| Compound | Symmetry | Case | Functional | Remark | Result | experiment |
|---|---|---|---|---|---|---|
| Pd | Fm-3m | +2.4% uniaxial strain along [001], other dimensions held | GGA-PBEsol | - | resistivity from phonons at 300 K (in the basal plane) 9.262 μΩ cm; resistivity from phonons at 300 K (along c) 9.030 μΩ cm; electron-phonon coupling constant λ 0.368; electrons' mean free path at 300 K 6.920 nm | unstrained Pd (Fm-3m): resistivity 10.73 μΩ cm (polycrystal, 298 K), resistivity 11 μΩ cm (bulk) |
| K₂IF | P4/mmm, No. 123 | - | GGA-PBEsol | - | density 2.693 g/cm³; mean distance to the nearest neighbour 3.256 Å; mean distance from I to its 6 nearest neighbours 3.257 Å; mean distance from F to its 6 nearest neighbours 3.257 Å | - |
| galena (lead sulphide) | Fm-3m, No. 225 | - | TASK | - | mean electron effective mass 0.21 electron masses | electron mass 0.16 m_e (halite) |
| RhCu | P3m1 | - | r2SCAN meta-GGA | - | density of states within about 0.2 eV of the Fermi level 1.022 states/eV per atom; mean Fermi velocity 3.519 10⁵ m/s; Drude plasma energy (mean over directions) 5.970 eV; Drude plasma energy (in the basal plane) 6.322 eV; Drude plasma energy (along c) 5.195 eV; resistivity times mean free path, ρλ (mean over directions) 7.378 10⁻¹⁶ Ω m² | - |
| sphalerite-type cadmium(II) selenide | - | - | WC | - | computed smallest direct gap 0.434 eV | band gap 1.7 eV (sphalerite, 300 K, direct) |
| AlBN2 | P-4m2 | -1% biaxial strain in the (110) plane | r2SCAN meta-GGA | - | hole mass (harmonic mean over directions) 0.707 m_e; energy relative to the unstrained cell 2.547 meV/atom; mean in-plane stress, positive in tension -5.061 GPa | - |
| cubic boron nitride | - | -3% equibiaxial strain in (001) | SevenNet-0+D3(BJ) (machine-learned potential) | - | volume 5.6 Å³ per atom | unstrained BN (F-43m): volume 5.91 Å³/atom (diffraction) |
| Ga₄SbP₃ | P-43m, No. 215 | - | GGA-PBE | - | volume 23.3 Å³ per atom | - |
| TaHfC₂ | R-3m, No. 166 | - | DFT-LDA | - | formation energy -0.90 eV per atom | - |
| 2H-AgCoO2 | P63/mmc | - | GGA-PBEsol | doubtful: the gap is so narrow that the bands may be inverted | mean electron effective mass 0.49 electron masses | - |
| beryllium | P6₃/mmc, No. 194 | under 3 GPa | GGA-PBE | - | density of states within about 0.2 eV of the Fermi level 0.058 states/eV per atom | - |
| W₂Al₃ | I4/mmm, No. 139 | - | PBE+SOC | - | density of states within about 0.2 eV of the Fermi level 0.494 states/eV per atom | - |
| hcp Mg | P63/mmc | - | r2SCAN meta-GGA | - | density of states within about 0.2 eV of the Fermi level 0.337 states/eV per atom; mean Fermi velocity 10.10 10⁵ m/s; Drude plasma energy (mean over directions) 7.347 eV; Drude plasma energy (in the basal plane) 7.150 eV; Drude plasma energy (along c) 7.725 eV; resistivity times mean free path, ρλ (mean over directions) 10.63 10⁻¹⁶ Ω m² | - |
| Al₄PAs₃ | R3m, No. 160 | - | PET-OMat-S (machine-learned potential) | - | elastic constant C44 36.36 GPa; Poisson's ratio (Hill average) 0.258; Vickers hardness (empirical estimate) 6.180 GPa; longitudinal speed of sound in a polycrystal 6.161 km/s; transverse speed of sound in a polycrystal 3.519 km/s; elastic Debye temperature 410.3 K | - |
| TiCuAl2 | P3m1 | - | GGA-PBEsol | without LO-TO splitting | highest zone-center phonon frequency 322 cm⁻¹ | - |
| L12 trinickel silicide | - | under 3 GPa | GGA-PBE | - | mean Fermi velocity 1.674 10⁵ m/s | - |